Calculated properties

orthorhombic Ag₂BaSe₄Ti [Pma2] was studied in HSE06, where its calculated electronic band gap equals 1.61 eV.

Within HSE06, orthorhombic HfN₃Ta [Pnma] is found to have a calculated electronic band gap of 2.18 eV.

tetragonal Sb₂Ti₃Zn [P4̄m2] was studied in r2SCAN, where its calculated electronic band gap equals 0.00 eV.

monoclinic hafnium triselenide [P2₁/m] was studied in HSE06+D3, where its calculated electronic band gap equals 0.62 eV. Experimentally, it has a band gap of 1.02 eV.

trigonal As₂Ba₂Se₆Sn [P3̄] was studied in r2SCAN, where its calculated electronic band gap equals 1.37 eV.

orthorhombic Au₄MgPt [Cmmm] was studied in r2SCAN, where its calculated electronic band gap equals 0.00 eV.

Within HSE06, tetragonal Ba₄Cu₃FeO₈ [P4₂/mmc] is found to have a calculated electronic band gap of 2.57 eV.

KLaFe2O6 [P4/mmm] was studied in r2SCAN, where its calculated electronic band gap equals 0.00 eV.

Within r2SCAN+rVV10, hexagonal Mn₆Sn₆Zr [P6/mmm] is found to have a calculated electronic band gap of 0.00 eV.

tetragonal Cu₂I₄Zn [P4̄2m] was studied in HSE06, where its calculated electronic band gap equals 2.78 eV. In experiments on Cu2I4Zn (I-42m), the band gap is 3.1 eV (film, optical absorption).

hexagonal CuRbS [P6₃/mmc] was studied in PBE, where its calculated electronic band gap equals 0.31 eV.

orthorhombic lead bismuth oxybromide [Cmcm] was studied in HSE06, where its calculated electronic band gap equals 2.77 eV. In the lab, PbBiO2Br (alloy, I4/mmm) shows a band gap of 2.47 eV (optical absorption edge).

cubic Cl₆CsOs [F4̄3m] was studied in HSE06, where its calculated electronic band gap equals 2.26 eV.

Within an optimally tuned hybrid with spin-orbit coupling, TlSrI3 [Pnma] is found to have a calculated electronic band gap of 4.55 eV.

Within HSE06, rhombohedral As₂GeTe₄ [R3̄m] is found to have a calculated electronic band gap of 0.43 eV.

Fe2Ga2S5 [P-3m1] was studied in r2SCAN+rVV10, where its calculated electronic band gap equals 0.42 eV.

Li2RuCuAs2 [P-4m2] (no spin) was studied in r2SCAN+rVV10, where its calculated electronic band gap equals 0.00 eV.

Within HSE06, BeGaAsTe [Pca21] is found to have a calculated electronic band gap of 2.05 eV.

Within r2SCAN, tetragonal AlCu₄F₁₅K₄ [P4/m] is found to have a calculated electronic band gap of 1.19 eV.

hexagonal LiPoTl [P6₃mc] was studied in r2SCAN+rVV10, where its calculated electronic band gap equals 0.58 eV.

orthorhombic BaCoOS [Cmcm] was studied in r2SCAN+rVV10, where its calculated electronic band gap equals 1.26 eV. Experimentally, it has a band gap of 1.3 eV (single crystal, 295 K, optical conductivity from reflectance).

Within GW (G0W0 from r2SCAN), trigonal Ag₄KO₁₀Y₅ [P3̄m1] is found to have a calculated electronic band gap of 4.46 eV.

orthorhombic Cl₂LiTl [Cmcm] was studied in HSE06, where its calculated electronic band gap equals 4.19 eV.

ScCrTi2O6 [P1] was studied in r2SCAN+U, where its calculated electronic band gap equals 1.25 eV.

Cs2ZnSiO4 [I-4] was studied in r2SCANh, where its calculated electronic band gap equals 5.70 eV.

monoclinic Br₆CoNb [C2] was studied in r2SCAN+U+rVV10, where its calculated electronic band gap equals 0.39 eV.

Within HSE06, tetragonal Cl₂F₂Th [I4₁/amd] is found to have a calculated electronic band gap of 5.75 eV.

Within r2SCAN+rVV10, trigonal Ca₃H₄O₅ [P3̄m1] is found to have a calculated electronic band gap of 4.52 eV.

Within r2SCAN, orthorhombic Al₃Hf₂ [Fdd2] is found to have a calculated electronic band gap of 0.00 eV.

Within r2SCAN, K4NiSn4 [P42/n] is found to have a calculated electronic band gap of 0.39 eV.

Hf3N4 [P63/m] was studied in PBE, where its calculated electronic band gap equals 2.42 eV. When Hf3N4 (cubic (c-Hf3N4), I-43d) is measured, the band gap is 1.8 eV.

Within HSE06, monoclinic Bi₂Cl₃O₄P [P2₁/m] is found to have a calculated electronic band gap of 3.65 eV.